Simulation summary

MgHg3O4 (Pmmm) was studied in PBEsol, where its DOS near E_F (about ±0.2 eV) equals 0.197 states/eV per atom.
Within B1WC, LaHgO6I (P312, #149) is found to have a theoretical smallest direct gap of 3.259 eV.
Within HSE06, PbAt2 (P63mc, #186) (ε_[11-20] = -1.2%, uniaxial) is found to have a theoretical smallest direct gap of 2.107 eV.
LiTcF6 (Fm-3m, #225) was studied in SevenNet-0 (machine-learned potential), where its bulk elastic modulus equals 28 GPa.
Within r2SCAN, L12 PdCu3 (under 4.5 GPa pressure) is found to have an average volume per atom of 12 Å³/atom. Experimentally, PdCu3 (Pm-3m) at ambient pressure has a volume of 12.56 Å³/atom (diffraction).
Within optB86b-vdW, PtAgCu2 (Cmmm, #65) (remark: doubtful: it includes the strain energy of another functional's geometry) is found to have an E_f of -0.1 eV per atom.
Li2MoOF5 (Cm) was studied in PBEsol, where its lowest zone-center optical phonon frequency (negative if imaginary) equals 162.7 cm-1.
Within PBEsol, Ti2WAu (Ama2) is found to have an E_f of -0.2 eV per atom.
Ba2Lu2O5 (P4/mmm, #123) was studied in r2SCAN+D4, where its lowest zone-center optical phonon frequency (negative if imaginary) equals 10.52 cm-1, its average electronic part of the relative permittivity equals 4.026, its direction-averaged n(0) equals 2.006 and its signed birefringence (n_ε − n_ω) equals 0.034.
Within M06-SX, Mo2WSe6 (Cm, #8) (under 0.5 GPa pressure) is found to have a theoretical energy gap of 1.6 eV.
Within PBEsol, WNi4 (I4/m, #87) (ε_[110] = -1.2%, uniaxial) is found to have a DOS near E_F (about ±0.2 eV) of 0.937 states/eV per atom, a strain-induced change in total energy of 1.316 meV/atom and a σ (uniaxial, tension positive) of -2.971 GPa.
CdHg4Te5 (Imm2, #44) was studied in PBEsol (remark: without LO-TO splitting), where its maximum zone-center phonon frequency (no LO-TO splitting) equals 147 cm-1. Experiment gives Hg0.8Cd0.2Te (alloy, F-43m) a highest zone-centre phonon of 154.2 cm⁻¹ (film, 30 K, far-infrared reflectivity).
Within r2SCAN, CdIn2GeSbAs3 (Cm) is found to have a S-wave velocity of the polycrystalline material of 2.210 km s⁻¹ and a Debye temperature Θ_D from the average sound velocity of 240.4 K.
Ag2AlGaS2Te2 (P1, #1) was studied in PET-MAD-S 1.6 (machine-learned potential), where its S-wave velocity of the polycrystalline material equals 1.840 km s⁻¹ and its Debye temperature Θ_D from the average sound velocity equals 208.8 K.
Na4Hg4TeSe3 (Cm, #8) was studied in r2SCAN+rVV10, where its electron effective mass m* equals 0.44 m_e.
Mo2GeSi3 (P4/mmm, #123) was studied in HSE06 (remark: without LO-TO splitting), where its maximum zone-center phonon frequency (no LO-TO splitting) equals 444 cm-1.
LaSc5N6 (P-3m1, #164) was studied in BEEF-vdW, where its E_f equals -1.7 eV per atom.
Within MACE-MPA-0+D3(BJ) (machine-learned potential), CsZnCdBO3Cl2 (R3) is found to have an average volume per atom of 25 Å³/atom.
Within MS2, MoTa3Nb2C3 (P3m1) (remark: doubtful: it includes the strain energy of another functional's geometry) is found to have an E_f of -0.5 eV per atom.
Within PBEsol, Y2NBi (P4/nmm, #129) is found to have a lowest zone-center optical phonon frequency (negative if imaginary) of 49.82 cm-1.
Within r2SCAN+D3(BJ), LuHBr (R-3m, #166) is found to have a theoretical energy gap of 0.0 eV.
Within Hartree-Fock, InGa3Al2P6 (C222, #21) is found to have a theoretical smallest direct gap of 7.685 eV.
Ni3In2Se2 (R-3m, #166) (under 8 GPa pressure) was studied in SevenNet-0 (machine-learned potential) (remark: without LO-TO splitting), where its maximum zone-center phonon frequency (no LO-TO splitting) equals 338 cm-1.
Within PET-OMat-S (machine-learned potential), In2GaBi3 (I-4m2) is found to have a G_VRH of 14.94 GPa, an aggregate Young's modulus Y (VRH) of 38.87 GPa, an elastic stiffness c11 of 56.04 GPa, an elastic stiffness c12 of 16.09 GPa, an elastic stiffness c13 of 25.86 GPa and an elastic stiffness c33 of 44.54 GPa.
Hf2PdAg (Fm-3m) was studied in vdW-DF2, where its E_f equals -0.2 eV per atom.
WNbGe2Si2 (Cm, #8) was studied in SevenNet-0 (machine-learned potential), where its average volume per atom equals 15 Å³/atom.
Within PBEsol, BaAuCu (P-6m2, #187) is found to have a DOS near E_F (about ±0.2 eV) of 0.410 states/eV per atom, a mean Fermi velocity ⟨v_F⟩ of 5.468 10⁵ m/s, a G_VRH of 20.52 GPa, an aggregate Young's modulus Y (VRH) of 54.42 GPa, an elastic stiffness c11 of 90.97 GPa and an elastic stiffness c12 of 52.61 GPa.
Ca2LaNbO6 (C2/m, #12) was studied in SG4, where its reciprocal of the direction-averaged inverse hole effective mass equals 2.201 m_e.
Ga4PAs2Sb (I-4, #82) (ε_[110] = -3%, uniaxial) was studied in HSE06, where its theoretical smallest direct gap equals 1.040 eV, its strain-induced change in total energy equals 8.232 meV/atom and its σ (uniaxial, tension positive) equals -3.772 GPa.
Within PBEsol, TiHfCAs (P63mc, #186) is found to have an elastic stiffness c33 of 300.5 GPa, an elastic stiffness c44 of 155.5 GPa, a polycrystalline Poisson's ratio ν (Hill average) of 0.303, a v_L (polycrystal) of 5.591 km s⁻¹, a S-wave velocity of the polycrystalline material of 2.972 km s⁻¹ and a Debye temperature Θ_D from the average sound velocity of 408.4 K.
Rb3NaLiI5 (Imm2, #44) was studied in PBEsol, where its electron effective mass m* equals 0.29 m_e.
FeAu2Cu (P4/mmm, #123) was studied in HSE06, where its bulk elastic modulus equals 131 GPa.